Simulation summary

Compound; Symmetry; Case; observed; Method; Bulk modulus [GPa]
rock-salt MgS; Fm-3m; at 5 GPa; MgS (Fm-3m) at ambient pressure: bulk modulus = 78.9 GPa; DFT (PBEsol); 99
HgCdSe2; R3m; -; -; PET-OMAD-S (machine-learned potential); 51
ordered KI0.25Cl0.75; #221; -; -; PET-OMAD-S (machine-learned potential); 16
cubic sodium antimonide; -; -; -; DFT (PBEsol); 23
TiWRuCu; P4mm; -; -; MACE-MPA-0 (machine-learned potential); 204
N-phase sodium niobium oxide; -; -; NaNbO3 (Pbcm): bulk modulus = 157.5 GPa (298 K); PET-OMAD-S (machine-learned potential); 111
GeSnSSe; #160; -; -; PET-OMAD-S (machine-learned potential); 46
V2TaNbC4; #123; -; -; DFT (PBEsol); 322
cubic rubidium selenide; -; at 1 gigapascals; -; DFT (PBEsol); 20
In3P2As; #119; -; -; GFN1-xTB (tight binding); 62
zinc-blende BP; F-43m; +1.6% uniaxial strain along [001]; unstrained BP (F-43m): bulk modulus = 172 GPa; DFT (PBEsol); 163
InAl2P2N; #156; -; -; DFT (PBEsol); 96
Nb2ZrCN2; #156; -; -; DFT (PBEsol); 302
rutile-type tungsten dioxide; -; -; -; DFT (PBEsol); 314
LiZnP; F-43m; at 6 GPa; -; DFT (PBEsol); 95
tantalum phosphide; #109; -; bulk modulus = 225 GPa (synchrotron XRD in a diamond anvil cell); PET-OMAD-S (machine-learned potential); 202
TaWVRu; F-43m; -; -; DFT (PBEsol); 273
ilmenite-type zinc metatitanate; -; -; -; PET-OMAD-S (machine-learned potential); 184
HfTaB4; #47; -; -; PET-OMAD-S (machine-learned potential); 249
BaCd; Pm-3m; -; -; DFT (PBEsol); 24
ordered Si0.875Ge0.125; #215; -; -; PET-OMAD-S (machine-learned potential); 85
ZnO; F-43m; -; ZnO (wurtzite, P63mc): bulk modulus = 142.4 GPa; DFT (PBEsol); 145
potassium bismuth sulfide; #166; -; -; DFT (PBEsol); 42
epsilon-zirconium dihydride; -; at 15 gigapascals; ZrH2 (I4/mmm) at ambient pressure: bulk modulus = 125 GPa; DFT (PBEsol); 195
HfWC; P3m1; -; -; r2SCAN meta-GGA; 249
Cu2ScGaO4; #166; superlattice period 1 + 1; -; MACE-MPA-0 (machine-learned potential); 131
Nb2VCN2; #187; -; -; DFT (PBEsol); 317
B2 ruthenium aluminide; #221; -; bulk modulus = 208 GPa (polycrystal, experimental column of Table 8); DFT (PBEsol); 221
cubic Laves phase lanthanum dialuminide; -; -; bulk modulus = 69 GPa; DFT (PBEsol); 72
ordered In0.5Al0.5Sb; #115; -; -; DFT (PBEsol); 48
GaB2N2P; I-4m2; -; -; DFT (PBEsol); 214
CsAu; Pm-3m; +1.6% biaxial strain in the (110) plane; -; DFT (PBEsol); 13